PbZnS2 [No. 31] | HSE06 | heat of formation: -0.70 eV/atom
NiZn2Si [No. 139] | PBEsol (remark: without LO-TO splitting) | highest-frequency Γ mode without LO–TO splitting: 290 cm^-1
Al4BSb5 [No. 160] | PBEsol (remark: without LO-TO splitting) | highest-frequency Γ mode without LO–TO splitting: 543 cm^-1
Ti4PtCu [P4/mmm] | PET-OMat-S (machine-learned potential) | mean atomic volume: 15.8 Å^3/atom
SnGe3Si6 [I-4m2] | LDA | heat of formation: 0.06 eV/atom
HgZn3SeTe3 [No. 38] | Stillinger-Weber (force field) | bulk modulus B0: 63 GPa
Li2Hg2TeSe [No. 12] | r2SCAN+SOC | mean atomic volume: 26.5 Å^3/atom
TiGaAl2 [I4/mmm] | PBEsol | elastic constant C13: 45.57 GPa | elastic constant C33: 226.6 GPa | elastic constant C44: 90.45 GPa | orientationally averaged unscreened plasma frequency: 4.426 eV | intraband plasma energy for polarisation parallel to the basal plane: 4.594 eV | intraband plasma energy for polarisation parallel to the c axis: 4.069 eV
zinc-blende CdS [F-43m] | HSE06 | mean atomic volume: 25.5 Å^3/atom [measured: volume 24.81 Å³/atom (diffraction)]
KRb3Sr4Bi4 [No. 107] | Hartree-Fock+SOC | computed band gap: 4.76 eV
K2TlInO4 [No. 10] | PBEsol | heat of formation: -1.37 eV/atom
SrCu2Al [No. 166] | vdW-DF2 | ΘD (elastic): 278.5 K
strontium hexafluorogermanate (SrGeF6) [No. 225] | PBEsol (remark: doubtful: two programs disagree under PBEsol; without LO-TO splitting) | highest-frequency Γ mode without LO–TO splitting: 654 cm^-1
HgZn2S3 [No. 160] | PBEsol (remark: without LO-TO splitting) | highest-frequency Γ mode without LO–TO splitting: 335 cm^-1
La2PdZnAs2O2 [P-4m2], +2.4% biaxial strain in the (110) plane, other dimensions held | HLE17 | density of states within about 0.2 eV of the Fermi energy: 0.534 states/eV per atom
MgHg2SSe2 [No. 156] | PBEsol | density of states within about 0.2 eV of the Fermi energy: 0.405 states/eV per atom
B2 ruthenium aluminide | PBEsol | Γ-point frequency of the computational cell's topmost phonon branch: 363.4 cm^-1 | Poisson's ratio (Hill): 0.276 | aggregate compressional wave velocity VP: 6.826 km/s | isotropic aggregate VS: 3.796 km/s | ΘD (elastic): 532.8 K [measured: Poisson's ratio 0.28 (polycrystal, experimental column of Table 8)]
Pt3TeS5 [No. 8], +3% uniaxial strain parallel to [010] | rVV10 (remark: without LO-TO splitting) | highest-frequency Γ mode without LO–TO splitting: 326 cm^-1
WRuCu2 [No. 38] | HSE06 | mean atomic volume: 13.2 Å^3/atom
AgPbTeF [No. 129], at 6 gigapascals | LDA | average high-frequency dielectric constant: 13.02 | long-wavelength index of refraction (isotropic average): 3.608
Si3C [P-4m2], -0.8% biaxial strain in the (001) plane | PBEsol (remark: doubtful) | c-axis resistivity–mean free path product: 65.53 10⁻¹⁶ Ω m²
CuIn2Cl4 [No. 12] | r2SCAN+rVV10 | density of states within about 0.2 eV of the Fermi energy: 0.393 states/eV per atom
NbMo3Se7Te [No. 156], at 4.5 gigapascals | rVV10 | lowest Γ-point phonon frequency excluding acoustic modes (imaginary reported as negative): 22.19 cm^-1
Sb2BiPTe2Se4 [No. 8] | LDA | heat of formation: -0.13 eV/atom
ScIn2AlN4 [No. 160] | HSE06 | computed band gap: 2.85 eV
Ga5P3As2 [No. 8], at 1 gigapascals | PBEsol (remark: doubtful) | average high-frequency dielectric constant: 11.59 | long-wavelength index of refraction (isotropic average): 3.405
Hf2GeN4 [No. 122], -1.2% uniaxial strain parallel to [001] | r2SCAN | εs: 27.5
Zr2CoAs4 [No. 115] | HSE06 | heat of formation: -0.78 eV/atom
NaCuSe [No. 187] | SevenNet-l3i5 (machine-learned potential) | lowest Γ-point phonon frequency excluding acoustic modes (imaginary reported as negative): 69.43 cm^-1
silicon disulfide (SiS2) [No. 33], biaxially strained by -0.75% in the (001) plane | SCAN+rVV10 | mean atomic volume: 21.2 Å^3/atom [measured: unstrained SiS2 (I-42d): volume 21.34 Å³/atom (diffraction)]
titanium (Ti) [No. 191] | r2SCAN | mean atomic volume: 17.0 Å^3/atom [measured: Ti (P63/mmc): volume 17.64 Å³/atom (diffraction)]
TaRhNi4 [No. 216], biaxially strained by +0.75% in the (001) plane | r2SCAN | mean atomic volume: 12.0 Å^3/atom